Calculated properties

Task: estimate the r2SCAN+rVV10 result for a (10-10)-oriented hexagonal La2CrAl3 surface in P6_3/mmc (film thickness 9.9 Å).
Answer: net spin moment 0.54 μ_B/atom

Q: What does MS1 give for a neutral W self-interstitial in monoclinic CuInW2O8 in P2 (24 atoms/cell)?
A: The total spin magnetic moment of the cell is 2.001 μ_B and the largest on-site spin moment is 1.276 μ_B.

Q: What does r2SCAN+D3(BJ) give for a neutral Ca self-interstitial in monoclinic CaY2Se4 in P2/m (28 atoms/cell)?
A: The largest on-site spin moment is 0.000 μ_B.

Q: What does HSE03 give for a sheet of GeTe in P212121 (1 layer)?
A: The calculated band gap is 1.46 eV.
In the lab, bulk GeTe (distorted rock salt, R3m) shows a band gap of 0.6 eV.

Task: estimate the DFT (PBEsol) result for monoclinic Rb4Hg2O in C2/m (remark: without LO-TO splitting).
Answer: highest optical phonon frequency at Γ 242 cm⁻¹

Q: What does SOGGA give for ScHfPt4Al2 in P-6m2?
A: The electronic DOS in a window of about ±0.4 eV centered on the Fermi energy is 0.486 states/eV per atom.

Task: estimate the SevenNet-0 (machine-learned potential) result for monoclinic Rb2CaZn2SeS3 in Cm.
Answer: K0 27 GPa

Task: estimate the DFT (r2SCAN) result for monoclinic Al8As3PSb4 in C2.
Answer: volume 25.6 Å^3/atom